First-principles data

Task: estimate the Stillinger-Weber (force field) result for Hg6SeSTe4 [C222, #21].
Answer: B0 47 GPa

Task: estimate the DFT-PBE result for BaMgSe2O7 [Ama2, #40].
Answer: CBM effective mass 0.80 m_0

Experimentally, MnS2 (pyrite, Pa-3) has an ordered moment of 5 μB (for Mn).
Task: estimate the DFT-PBEsol result for MnS2 [Pa-3, #205].
Answer: electronic density of states near the Fermi level (within about 0.4 eV) 0.636 states/eV per atom, spin polarisation of the electronic states near the Fermi level -94.56 % and maximum site-projected spin moment 1.077 μ_B

Q: What does GLLB-SC give for BaSr2MgGe2O8 [P-3m1, #164] (biaxially strained by -3% in the (0001) plane)?
A: The calculated bandgap energy is 6.90 eV.

Task: estimate the WC result for PbFBr [P4/nmm, #129] (remark: doubtful: it relaxed to a cell whose proportions differ from the given one's by over 8%).
Answer: hole effective mass mh* harmonically averaged over directions 0.937 m_0

Task: estimate the r2SCAN+rVV10 result for Pb2SSe [P4/nmm, #129].
Answer: mean atomic volume 27.5 Å^3/atom

Task: estimate the DFT-PBEsol result for Ge3Si5 [Amm2] (+2% biaxial strain in the (100) plane, other dimensions held).
Answer: calculated lowest direct band-gap energy E_dir 0.393 eV

Q: What does DFT-PBEsol give for Au2GaAl3 [Pmmm] (at 9 GPa) (remark: doubtful: it relaxed to a cell whose proportions differ from the given one's by over 8%)?
A: The calculated bandgap energy is 0.00 eV.

In experiments on Ge (Fd-3m), a = 5.658 Å (diamond cubic, literature value) and the density is 5.32 g/cm³ (α).
Q: What does DFT-PBEsol give for Ge?
A: The lattice constant a is 5.673 angstrom, the density ρ is 5.286 g/cm³ and the mean NN distance is 2.456 angstrom.

Q: What does SCAN give for TaVO5 [P2/m, #10] (remark: doubtful: it includes the strain energy of another functional's geometry)?
A: The ΔHf is -2.72 eV/atom.

Task: estimate the revPBE result for BaAlAsO3F2 [P-62c, #190].
Answer: calculated lowest direct band-gap energy E_dir 2.578 eV

Task: estimate the DFT-PBEsol result for SnSiGe2 [I-42d, #122] (biaxially strained by -2% in the (001) plane).
Answer: mean atomic volume 24.0 Å^3/atom